With HISS, we obtain for ZnYCsSe3 [Cmcm, no. 63] (cell and ions relaxed in r2SCAN+rVV10) a theoretical minimum direct band gap of 3.53 eV. As measured, ZnYCsSe3 (Cmcm) has a band gap of 2.41 eV ((010) face, optical). With HSE06+D3, we obtain for Na2MgC2O6 [R-3, no. 148] an a-axis length of 4.893 angstrom and a length of lattice vector c of 16.143 angstrom. In experiments on Na2MgC2O6 (R-3), a = 4.942, c = 16.406 Å (single crystal, single-crystal X-ray diffraction). With LC-ωPBE, we obtain for trigonal cesium bismuth bromide (cell and ions relaxed in r2SCAN+rVV10) a theoretical energy band gap of 7.42 eV. In the lab, it shows a band gap of 2.56 eV (undoped). Calculations on sodium hexatitanate [C2/m, no. 12] with r²SCAN yield a theoretical minimum direct band gap of 3.45 eV. When it is measured, the band gap is 3.5 eV (powder).